formula & symmetry & system & theory & remark & result & experimental value \\
\hline
MgCd4S2Se3 & Cm & - & optB86b-vdW & - & computed largest gap near E_F 0.776 eV; computed energy of the lowest unoccupied state relative to the highest occupied state 0.776 eV & - \\
Rb2PoBr6 & Fm-3m & Sb_Po, 1 of 4 replaced & DFT (LDA) & - & computed largest gap near E_F 1.307 eV; computed energy of the lowest unoccupied state relative to the highest occupied state 0.038 eV & - \\
B3As2Sb & I-4m2 & - & DFT-HSE06 & - & computed largest gap near E_F 1.456 eV; computed energy of the lowest unoccupied state relative to the highest occupied state 1.456 eV & - \\
HgPo & P3121 & Cd_Hg, 16.7% Cd substitution & TASK & - & computed largest gap near E_F 0.736 eV; computed energy of the lowest unoccupied state relative to the highest occupied state 0.736 eV & - \\
InGa2AlP4 & I-4 & neutral V_Al, 40-atom host supercell & DD-r2SCANH & - & computed largest gap near E_F 1.425 eV; computed energy of the lowest unoccupied state relative to the highest occupied state 0.639 eV; total spin magnetic moment of the cell 3 μ_B; largest local spin magnetic moment μ_spin 0.368 μ_B & - \\
IrAlF6 & R-3 & neutral Al vacancy, 32-atom cell & DFT-HSE06 & - & computed largest gap near E_F 1.988 eV; computed energy of the lowest unoccupied state relative to the highest occupied state 1.988 eV; total spin magnetic moment of the cell 3 μ_B; largest local spin magnetic moment μ_spin 0.538 μ_B & - \\
SrCO3 & Imm2 & - & N12 & - & computed largest gap near E_F 4.834 eV; computed energy of the lowest unoccupied state relative to the highest occupied state 4.834 eV & - \\
tilasite (CaMgAsO4F) & - & Sb_As, 1 of 4 replaced & DFT-HSE06 & - & computed largest gap near E_F 5.640 eV; computed energy of the lowest unoccupied state relative to the highest occupied state 5.640 eV & - \\
MgCN2 & R-3m & As_N, 1 of 32 replaced & vdW-DF2 & - & computed largest gap near E_F 2.976 eV; computed energy of the lowest unoccupied state relative to the highest occupied state 2.976 eV & - \\
Hf3PtS8 & C2/m & As substituting for S (site 3 of 4), 1 in 24 & DFT-r2SCAN & - & computed largest gap near E_F 0.399 eV; computed energy of the lowest unoccupied state relative to the highest occupied state 0.336 eV & - \\
ScAlO3 perovskite & Pnma & As_Sc, 1 of 8 replaced & DSH & - & computed largest gap near E_F 6.615 eV; computed energy of the lowest unoccupied state relative to the highest occupied state 6.615 eV & - \\
In3Al2Sb5 & Cm & neutral V_Al, 30-atom host supercell & DFT-HSE06 & - & computed largest gap near E_F 0.621 eV; computed energy of the lowest unoccupied state relative to the highest occupied state 0.000 eV & - \\
skutterudite CeRu4P12 & - & - & DFT-HSE06 & - & computed largest gap near E_F 0.918 eV; computed energy of the lowest unoccupied state relative to the highest occupied state 0.918 eV & optical gap = 0.2 eV (filled skutterudite, optical) \\
Ba2ZnSi2O7 & C2/c & Cl_O (site 4 of 4), 1 of 14 replaced & AM05 & - & computed largest gap near E_F 3.117 eV; computed energy of the lowest unoccupied state relative to the highest occupied state 0.000 eV & - \\
M-YTaO4 & C2/c & - & DFT-HSE06 & - & computed largest gap near E_F 5.742 eV; computed energy of the lowest unoccupied state relative to the highest occupied state 5.742 eV & optical gap = 5.0 eV (single crystal, absorption edge from Tauc plots of polarized transmittance) \\
Cd2ZnSSe2 & Pm & neutral V_Cd (site 2 of 4), 48-atom host supercell & DFT-r2SCAN & doubtful: the moment doesn't fit the electron count, so bands are partly filled on this k-mesh & computed largest gap near E_F 1.175 eV; computed energy of the lowest unoccupied state relative to the highest occupied state 0.000 eV & - \\
CdZn3Te4 & R3m & - & DFT-HSE06 & - & computed largest gap near E_F 1.813 eV; computed energy of the lowest unoccupied state relative to the highest occupied state 1.813 eV & - \\
Cu2CdGeSe4 & Pc & neutral Ge_Cd, 32-atom host supercell & HISS & - & computed largest gap near E_F 1.255 eV; computed energy of the lowest unoccupied state relative to the highest occupied state 1.255 eV & undoped Cu2CdGeSe4 (α, stannite type, I-42m): band gap = 1.29 eV \\
Ba4N2HBr & R-3m & neutral V_H, 32-atom host supercell & GW (G₀W₀@r2SCAN) & - & computed largest gap near E_F 1.265 eV; computed energy of the lowest unoccupied state relative to the highest occupied state 1.265 eV & - \\
Sc5In2GaN8 & Cm & neutral In vacancy (site 2 of 2), 32-atom cell & DFT-r2SCAN & doubtful: the moment doesn't fit the electron count, so bands are partly filled on this k-mesh & computed largest gap near E_F 1.569 eV; computed energy of the lowest unoccupied state relative to the highest occupied state 0.000 eV & - \\
Ga3Al5As8 & Pm & - & DFT-PBEsol & - & computed largest gap near E_F 1.232 eV; computed energy of the lowest unoccupied state relative to the highest occupied state 1.232 eV & - \\
SrTaNO2 & Pm & - & DFT-HSE06 & - & computed largest gap near E_F 2.053 eV; computed energy of the lowest unoccupied state relative to the highest occupied state 2.053 eV & SrTaNO2 (alloy, I4/mcm): band gap = 2.11 eV \\
CsVN2 & Fd-3m & Nb_V, 1 of 8 replaced & DFT-HSE06 & - & computed largest gap near E_F 1.380 eV; computed energy of the lowest unoccupied state relative to the highest occupied state 1.380 eV & - \\
CsZn2BO3Cl2 & R32 & - & DSH & - & computed largest gap near E_F 8.441 eV; computed energy of the lowest unoccupied state relative to the highest occupied state 8.441 eV & - \\